DFT results

[revTPSS] γ-silicon nitride: ΔH_f = -1.08 eV/atom; vs lab value: formation enthalpy = -776 kJ/mol (powder, oxide melt drop solution calorimetry)
[BLYP] scheelite-type hafnium germanate: ΔH_f = -2.58 eV/atom
[DFT (r2SCAN)] manganese(II) bromide (space group P-3m1, #164): ΔH_f = -1.24 eV/atom; vs lab value: formation enthalpy = -91 kcal/mol (298 K)
[MACE-MPA-0 (a learned potential that was trained on PBE), at its own relaxed structure and not DFT's] rock-salt NaCl (space group Fm-3m): ΔH_f = -1.81 eV/atom; vs lab value: formation enthalpy = -411.15 kJ/mol, or -2.1306 eV/atom (298.15 K)
[BEEF-vdW, with its ensemble's spread] antifluorite sodium sulfide (space group Fm-3m, #225): ΔH_f = -1.14 eV/atom; vs lab value: formation enthalpy = -365 kJ/mol (298 K, thermochemical tables)
[RPBE] GGG (gadolinium gallium garnet): ΔH_f = -2.32 eV/atom
[DFT (PBEsol)] ZnCr2Se4 (space group Fd-3m): ΔH_f = -0.54 eV/atom
[revTPSS] double perovskite Cs2TlAgBr6: ΔH_f = -1.07 eV/atom
[DFT (PBEsol)] Ag2Nb(S2)(P2S6) (space group Pnma, #62): ΔH_f = -0.41 eV/atom
[DFT (r2SCAN)] cubic BaTiO3 (space group Pm-3m): ΔH_f = -3.40 eV/atom; vs lab value: BaTiO3 (P4mm): formation enthalpy = -1660 kJ/mol (298 K, Barin's thermochemical tables)
[OFR2] rock-salt lead selenide: ΔH_f = -0.62 eV/atom; vs lab value: formation enthalpy = -100 kJ/mol (clausthalite, 298.15 K)
[HSE06+D3] alpha-NbO2 (space group I41/a): ΔH_f = -2.61 eV/atom; vs lab value: formation enthalpy = -799 kJ/mol (298 K)
[LAK] zabuyelite (lithium carbonate): ΔH_f = -2.05 eV/atom; vs lab value: formation enthalpy = -1200 kJ/mol, or -2.1 eV/atom (thermochemical compilation)
[revPBE] C15 ZrCr2: ΔH_f = -0.03 eV/atom
[PBE+D3] lithium trihydrogen selenite (space group Pc, #7): ΔH_f = -1.10 eV/atom; vs lab value: formation enthalpy = -1371.7 kJ/mol (single crystal, 298.15 K, solution calorimetry)
[AM05] chalcopyrite ZnGeP2 (space group I-42d): ΔH_f = -0.21 eV/atom; vs lab value: formation enthalpy = -96.7 kJ/mol
[r²SCAN, corrected for spin-orbit coupling] malayaite (CaSnSiO5): ΔH_f = -2.75 eV/atom
[r²SCAN-L] cubic perovskite cesium calcium chloride: ΔH_f = -2.54 eV/atom
[DFT (r2SCAN)] NaInTe2 (space group I4/mcm, #140): ΔH_f = -0.75 eV/atom
[revPBE+D3] Li2SiO3 (space group Cmc21): ΔH_f = -2.57 eV/atom; vs lab value: formation enthalpy = -1648.1 kJ/mol (298 K)
[HSEsol] K2EuSiSe5 (space group P21/c, #14): ΔH_f = -1.24 eV/atom
[DFT (LDA)] C12A7 (space group I-4, #82): ΔH_f = -3.35 eV/atom; vs lab value: Ca12Al14O33 (I-43d): formation enthalpy = -19414 kJ/mol, or -3.4104 eV/atom (298 K)
[DFT (PBE)] L12 LuPd3: ΔH_f = -0.87 eV/atom
[r²SCAN+rVV10] C15 LuFe2 (space group Fd-3m, #227): ΔH_f = -0.07 eV/atom